Calculated properties

CoAg [Pm-3m] by EAM (force field) (remark: without LO-TO splitting) -> top zone-centre optical mode 211 cm-1
Ti3SeS2 [Cm], -0.8% [100] uniaxial strain by CHGNet 0.3.0 (machine-learned potential) -> volume per atom 15.7 Å³ per atom
PtNi6 [C2/m], no spin by PW91 -> calculated band gap 0.00 eV
HfZrN2 [P-6m2], -2% uniaxial strain along [0001] by r²SCAN -> strain averaged over the two transverse directions 0.367 %
orthorhombic magnesium germanium nitride [Pna2_1], (001) biaxial strain, ε = -3% by LDA -> longest N–neighbour distance in the first coordination sphere 2.062 Å, out-of-plane strain normal to (001) 1.929 %
silver chromium disulfide [R3m] by PET-OMat-S (machine-learned potential) -> formation energy per atom -0.48 eV/atom
Cu2NiSnSe4 [I-4], +1.5% biaxial strain in the (110) plane by PBEsol -> unit-cell parameter c 11.36 Å, mass density 5.932 g/cm^3, average nearest-neighbour interatomic distance 2.359 Å, d_min(Sn–first shell) 2.613 Å, longest Sn–neighbour distance in the first coordination sphere 2.636 Å, out-of-plane strain normal to (110) -1.824 % [experiment: unstrained Cu2NiSnSe4 (I-4): a = 5.665, c = 11.34 Å (powder X-ray diffraction)]
Li4SnSiAs4 [Amm2] by PBE -> volume per atom 21.3 Å³ per atom
PdAuAgBi [R-3m], external pressure of 5 GPa by PBEsol -> density of states within about 0.2 eV of the Fermi energy 0.298 states/eV per atom
ordered Sn0.5Ge0.5O2 [I4_1/a] by HSE06@PBE -> calculated minimum direct band gap 2.549 eV
TaTiW2 [F-43m] by SevenNet-0 (machine-learned potential) -> longitudinal sound speed in the polycrystalline material 4.295 km/s, transverse sound velocity vt of the polycrystalline aggregate 1.434 km/s, ΘD (elastic) 190.3 K
w-BN [P63mc], +2% biaxial strain in the (10-10) plane by HSE06 -> calculated band gap 6.55 eV [experiment: unstrained BN (h-BN, P63/mmc): band gap = 5.9 eV (approximate)]
Ru2PtNi [Cmmm] by LDA -> density of states within about 0.2 eV of the Fermi energy 1.611 states/eV per atom, average Fermi velocity 3.335 10⁵ m/s
silver arsenide [P6_3cm], (0001) biaxial strain, ε = +3% by PBEsol -> volume per atom 18.3 Å³ per atom
MgAl2HfO6 [I-42m] by PBEsol -> calculated minimum direct band gap 2.994 eV
CsPbClBr2 [P4/mmm] by MACE-MPA-0+D3(BJ) (machine-learned potential) -> formation energy per atom -1.61 eV/atom
FePtNi6 [P4/mmm], +0.75% [001] uniaxial strain by SevenNet-0 (machine-learned potential) -> volume per atom 11.6 Å³ per atom
Bi2O2Se [I4/mmm], +0.8% biaxial strain in the (001) plane by PBEsol -> calculated band gap 0.34 eV
CoFe [Cmmm], ε = +2.25% along [001], all other strain components zero by PBEsol -> density of states within about 0.2 eV of the Fermi energy 0.886 states/eV per atom, average Fermi velocity 3.590 10⁵ m/s, spin polarisation of the electronic states near the Fermi level -61.37 %, highest spin magnetic moment among all atomic sites 2.585 μ_B, strain energy 5.676 meV/atom, longitudinal stress in uniaxial tension (+) or compression (−) 8.149 GPa [experiment: unstrained CoFe (Pm-3m): ordered moment = 2.8 μB (for Fe, ordered alloy, approximate, neutron diffraction and magnetization)]
tetragonal BaNi2As2 by PBE -> electronic density of states at the Fermi level N(EF) 0.740 states/eV per atom
GaAlNAs [P3m1] by PBEsol -> volume per atom 16.1 Å³ per atom
Sc2InN3 [C2/m] by LDA -> conduction-band effective mass 0.40 mₑ
EuGe2-type barium disilicide, (0001) biaxial strain, ε = -3% by PBE (remark: without LO-TO splitting) -> top zone-centre optical mode 439 cm-1 [experiment: BaSi2 (orthorhombic, Pnma): highest zone-centre phonon = 486 cm⁻¹ (film, Raman microscopy)]
PbSi5N8 [Pm] by PET-MAD-S 1.6 (machine-learned potential) (remark: without LO-TO splitting) -> top zone-centre optical mode 1021 cm-1